DFT results

## monoclinic ordered TiGe0.5Si1.5 (C2, monoclinic)
PBE results
lattice constant a: 4.869 Å
lattice constant b: 8.371 Å
lattice constant c: 4.954 Å

## monoclinic Pt3TeSe5 (Cm, monoclinic), neutral Se vacancy (VSe) (site 4 of 5), supercell of 27 atoms
optB88-vdW results
density of states within about 0.4 eV of the Fermi level: 0.359 states/eV per atom

## monoclinic GaAl3B2N6 (Cm, monoclinic), neutral interstitial Al (Al_i), pure-element reservoirs, 36-atom supercell
LDA results
remark: doubtful: it includes the strain energy of another functional's geometry
formation energy: 1.92 eV

## NbSiAs, (100)-oriented film, approx. thickness 10 Å, Ge instead of the outermost As
PBEsol results
density of states within about 0.2 eV of the Fermi level: 0.552 states/eV per atom

## orthorhombic Mg5ZnO6 (Cmmm, orthorhombic), (010) face, t_film = 19.0 Å
PBEsol results
electron affinity: 1.91 eV

## β-gallium sesquioxide, (100) face, t_film = 12.1 Å
PBE+D4 results
electron affinity: 5.16 eV
experiment: electron affinity = 4 eV (single crystal, (100) face, photoemission spectroscopy)

## monoclinic Lu4SO5 (C2, monoclinic)
PBEsol results
remark: doubtful
hole mass (harmonic mean over directions): 1.413 m_e

## trigonal Pt2Al3 (P-3m1, trigonal), neutral Pt on the Al site (PtAl) (11-fold site), 45-atom supercell at -0.8% equibiaxial strain parallel to (0001), Al-rich growth conditions
r²SCAN results
remark: doubtful: it includes the strain energy of another functional's geometry
formation energy: 4.43 eV

## rhombohedral MgAu2TiGe2 (R3m, rhombohedral), (11-20) face, t_film = 4.3 Å
RPBE results
ionization energy: 4.37 eV

## cubic molybdenum(IV) oxide (MoO2) (Fd-3m, cubic)
r²SCAN+rVV10 results
remark: doubtful: it includes the strain energy of another functional's geometry
formation energy: -1.73 eV/atom
experiment: MoO2 (P21/c): formation enthalpy = -588.9 kJ/mol, or -2.035 eV/atom (298 K)

## CuAu-ordered Ga2SbAs (P-4m2), S substituting for Sb, 1 in 8
PET-OMat-S (machine-learned potential) results
substitution energy: -0.59 eV

## monoclinic LiScBiNbO6 (Pm, monoclinic)
PBEsol results
mean distance from Bi to its 5 nearest neighbours: 2.389 Å
mean distance from Sc to its 5 nearest neighbours: 2.050 Å